Calculated properties

FeNbO<sub>4</sub> (I4<sub>1</sub>md) by r2SCAN+U => theoretical energy gap 2.35 eV [observed: FeNbO4 (alloy, Pbcn): band gap = 2.08 eV (photoelectrochemical spectral response)]
ThGeS (I4/mmm) by HSE06 hybrid DFT => theoretical energy gap 0.00 eV
vacancy-ordered double perovskite Cs<sub>2</sub>PtBr<sub>6</sub> (Fm-3m) by HSE06 hybrid DFT => theoretical minimum direct band gap 2.22 eV [observed: optical gap = 1.88 eV (powder)]
Li3VO4 (P-43m) by r2SCAN+U => average volume per atom 10.5 Å³ per atom [observed: Li3VO4 (Pmn21): volume = 10.65 Å³/atom (diffraction)]
Th<sub>2</sub>AlH<sub>4</sub> (I4/mcm) by r2SCAN+D4 => average volume per atom 13.4 Å³ per atom
Ca<sub>2</sub>PbI<sub>6</sub> (P-31m) by r2SCAN+rVV10 => crystal density 4.72 g cm⁻³, energy above the lowest-energy combination of other phases -1 meV per atom, atomization energy per atom 3.28 eV/atom
Sc<sub>2</sub>FeRh<sub>4</sub>SiB<sub>2</sub> (P4/mbm) by r2SCAN meta-GGA (remark: the magnetic order is undecided) => largest site-resolved magnetic moment 0.57 μ_B, saturation magnetization 0.02 T, absolute value of the spin polarization at E<sub>F</sub> 4 %, energy of the lowest non-ferromagnetic order relative to the ferromagnetic state 2 meV per magnetic atom
Gd<sub>3</sub>S<sub>5</sub> (P1) by GGA-PBE => theoretical minimum direct band gap 0.88 eV
CaCu<sub>3</sub>O<sub>4</sub> (P4/mmm) by r2SCAN meta-GGA => formation energy per atom -1.33 eV/atom
MgCoSi (P4/nmm) by r2SCAN meta-GGA => net magnetic moment μ 0.00 Bohr magnetons per atom
SrAcTi<sub>2</sub>O<sub>6</sub> (Fm-3m) by r2SCAN+U => net magnetic moment μ 0.10 Bohr magnetons per atom
Na<sub>3</sub>PbCr<sub>3</sub>O<sub>8</sub> (R-3m) by HSE06 hybrid DFT => decrease in HSE06 E<sub>g</sub> on switching to the FM configuration 0.36 eV, HSE06 band gap E<sub>g</sub> for ferromagnetic ordering 2.74 eV
PN<sub>3</sub>S<sub>2</sub>Cl<sub>4</sub> (P2<sub>1</sub>/m) by r2SCAN+D4 => average volume per atom 21.1 Å³ per atom
PdF4 (I41md) by HSE06 hybrid DFT => theoretical minimum direct band gap 2.98 eV
FeCo<sub>2</sub>Si<sub>2</sub> (I4/mmm) by GGA-PBE => formation energy per atom -0.13 eV/atom
CaV<sub>2</sub>O<sub>5</sub> (Pmmn), bands: r2scan by r2SCAN meta-GGA => frontier d-band width 1.23 eV, t<sub>max</sub> (frontier d bands) 0.237 eV, dimensionality of the strong-hopping network 0.00, variation in orbital energy among the frontier d orbitals 0.00 eV
FeNbBr<sub>6</sub> (P1) by r2SCAN+U => crystal density 4.22 g cm⁻³, energy above the lowest-energy combination of other phases 23 meV per atom
MgNi<sub>11</sub> (Cmmm) by r2SCAN meta-GGA => formation energy per atom 0.00 eV/atom
P3O5F3 (Cm) by r2SCAN+D4 => average volume per atom 15.5 Å³ per atom
KAlTiO<sub>4</sub> (R3) by r2SCANh => theoretical energy gap 5.85 eV
V<sub>4</sub>SiB<sub>4</sub> (Immm) by r2SCAN meta-GGA => average volume per atom 9.3 Å³ per atom
BaNb<sub>2</sub>O<sub>6</sub> (Pbam) by HSE06 hybrid DFT => average volume per atom 13.8 Å³ per atom [observed: BaNb2O6 (P21/c): volume = 13.86 Å³/atom (diffraction)]
GeAs<sub>2</sub>Te<sub>4</sub> (R-3m) by r2SCAN+rVV10 => crystal density 6.74 g cm⁻³, energy above the lowest-energy combination of other phases 168 meV per atom, atomization energy per atom 2.74 eV/atom, density of states at the Fermi energy 0.40 per eV per atom [observed: density = 6.26 g/cm³ (trigonal, X-ray density)]
Cs<sub>3</sub>As (Fm-3m) by r2SCAN meta-GGA => average volume per atom 43.3 Å³ per atom [observed: Cs3As (P63cm): volume = 46.77 Å³/atom (293 K, diffraction)]
Li<sub>2</sub>ZrN<sub>2</sub> (P-3m1) by an optimally tuned hybrid with spin-orbit coupling => theoretical energy gap 2.79 eV
V<sub>4</sub>Si<sub>2</sub>O<sub>11</sub> (P-1) by r2SCAN+U => formation energy per atom -2.67 eV/atom
NbSb (P6<sub>3</sub>/mmc) by GGA-PBE => average volume per atom 21.3 Å³ per atom
Ni5CuP (P4/mmm) by r2SCAN meta-GGA => average volume per atom 11.1 Å³ per atom
BaCaAsH (P-6m2) by GGA-PBE => average volume per atom 25.4 Å³ per atom
GdAu2 (Cmcm) by r2SCAN meta-GGA => formation energy per atom -0.79 eV/atom
KPd<sub>2</sub>In<sub>3</sub> (R-3m) by r2SCAN+rVV10 => formation energy per atom -0.38 eV/atom
LiCrCl<sub>2</sub>F<sub>2</sub> (P-42<sub>1</sub>m) by r2SCAN+U => crystal density 2.95 g cm⁻³, energy above the lowest-energy combination of other phases 111 meV per atom